First-principles data

SnGeN2 (space group I-42d) (on the lattice of ZnGeN2) was studied in PET-MAD-S 1.6 (machine-learned potential) (remark: without LO-TO splitting), where its highest optical phonon frequency at Γ equals 959 cm⁻¹. Hg₂STe (space group R3m, No. 160) was studied in PBEsol (remark: without LO-TO splitting), where its highest optical phonon frequency at Γ equals 239 cm⁻¹. epsilon-dititanium nitride was studied in MACE-MPA-0 (machine-learned potential) (remark: without LO-TO splitting), where its highest optical phonon frequency at Γ equals 565 cm⁻¹. Within LDA, HgPb3S3Se (space group R3m) (remark: without LO-TO splitting) is found to have a highest optical phonon frequency at Γ of 228 cm⁻¹. ZnN₆ (space group C2, No. 5) (ε = +3% along [100], all other strain components zero) was studied in r2SCAN (remark: without LO-TO splitting), where its highest optical phonon frequency at Γ equals 2229 cm⁻¹. AgCaAsO₄ (space group Cmcm, No. 63) was studied in PBEsol (remark: without LO-TO splitting), where its highest optical phonon frequency at Γ equals 820 cm⁻¹. Within CHGNet 0.3.0 (machine-learned potential), B2 ruthenium monoaluminide (under uniaxial strain of -3% in the [111] direction) (remark: without LO-TO splitting) is found to have a highest optical phonon frequency at Γ of 232 cm⁻¹. Within PBEsol, BaHg2 (space group Imma) (on the lattice of BaIn2) (remark: without LO-TO splitting) is found to have a highest optical phonon frequency at Γ of 91 cm⁻¹. Within PET-OMat-S+D3(BJ) (machine-learned potential), Bi3SbS3Te3 (space group Pm) (remark: without LO-TO splitting) is found to have a highest optical phonon frequency at Γ of 232 cm⁻¹. Within rVV10, 1T-vanadium(IV) sulfide (under uniaxial strain of +2.4% in the [112̄0] direction) (remark: without LO-TO splitting) is found to have a highest optical phonon frequency at Γ of 383 cm⁻¹. When unstrained VS2 (P-3m1) is measured, the highest zone-centre phonon is 390 cm⁻¹ (powder, 5 K, far-infrared absorption in a CsI pellet). Within PET-OMAD-S+D3(BJ) (machine-learned potential), AlWO₄ (space group C2/m, No. 12) (+2% (001) biaxial strain, out-of-plane dimension fixed) (remark: without LO-TO splitting) is found to have a highest optical phonon frequency at Γ of 834 cm⁻¹. Sb₂Se₂Te (space group R3̄m, No. 166) (ε = -3% along [112̄0], all other strain components zero) was studied in PET-OMat-S+D3(BJ) (machine-learned potential) (remark: without LO-TO splitting), where its highest optical phonon frequency at Γ equals 182 cm⁻¹. Pd₂ScMg₂ (space group C2/m, No. 12) (under uniaxial strain of +1.6% in the [001] direction) was studied in PBEsol (remark: without LO-TO splitting), where its highest optical phonon frequency at Γ equals 283 cm⁻¹. C₂H₆Zn (space group P2₁/c, No. 14) was studied in r²SCAN+D3(BJ) (remark: without LO-TO splitting), where its highest optical phonon frequency at Γ equals 3108 cm⁻¹. Within r2SCAN, MoYN₃ (space group Ama2, No. 40) (+1.5% (010) biaxial strain, out-of-plane dimension fixed) (remark: without LO-TO splitting) is found to have a highest optical phonon frequency at Γ of 917 cm⁻¹. Ag₃LiY₂Ba₂ (space group I4mm, No. 107) (ε = -1.5% along [001], all other strain components zero) was studied in r2SCAN (remark: without LO-TO splitting), where its highest optical phonon frequency at Γ equals 298 cm⁻¹. In₃BN₃P (space group P3m1, No. 156) (+2% (112̄0) biaxial strain, out-of-plane dimension fixed) was studied in r2SCAN (remark: doubtful: the smearing may have much effect on the result; without LO-TO splitting), where its highest optical phonon frequency at Γ equals 862 cm⁻¹. Within PBEsol, Cs₄SiCN₄ (space group C2/m, No. 12) (remark: without LO-TO splitting) is found to have a highest optical phonon frequency at Γ of 1932 cm⁻¹. SnAg₂BeTe₄ (space group I4̄2m, No. 121) ([100], [001] shear strain component = +0.75%) was studied in r2SCAN (remark: without LO-TO splitting), where its highest optical phonon frequency at Γ equals 441 cm⁻¹. Pb2HgZn3O6 (space group P3m1) was studied in PBEsol (remark: without LO-TO splitting), where its highest optical phonon frequency at Γ equals 522 cm⁻¹. PbNi₃ (space group Pm3̄m, No. 221) was studied in PET-OMat-S (machine-learned potential) (remark: without LO-TO splitting), where its highest optical phonon frequency at Γ equals 220 cm⁻¹. Within PBEsol, Ga₄PAsSb₂ (space group R3m, No. 160) (remark: without LO-TO splitting) is found to have a highest optical phonon frequency at Γ of 344 cm⁻¹. Within PET-MAD-S 1.6 (machine-learned potential), GaNaAs (space group C2/m, No. 12) (P = 1.5 GPa) (remark: without LO-TO splitting) is found to have a highest optical phonon frequency at Γ of 270 cm⁻¹. Within HSE06, SnGeSi₆ (space group Pmm2, No. 25) ([010], [001] shear strain component = +4.5%) (remark: without LO-TO splitting) is found to have a highest optical phonon frequency at Γ of 501 cm⁻¹.